When L21 MnRu2Si is calculated with r²SCAN0 (remark: in its own antiferromagnetic order), the net magnetic moment μ is 0.00 μB/atom. Experimentally, InLiS2 (Pna21) has a band gap of 3.6 eV. When beta-NaFeO2-type InLiS2 is calculated with HSEsol, the calculated energy band gap is 3.32 eV. When CsCu2I3 (cesium copper iodide) [No. 63] is calculated with B3LYP (remark: it relaxed far from the starting structure), the enthalpy of formation is -0.86 eV/atom. In experiments on IrAs2 (P21/c), a = 6.055, b = 6.072, c = 6.159 Å (powder, on the paper's own axes). We ran r²SCAN0 on iridarsenite (IrAs2) [No. 14] and found that its lattice constant a is 6.033 Å, its b-axis lattice constant is 6.049 Å, its unit-cell parameter c is 6.134 Å and its unit-cell angle β is 113.03 °.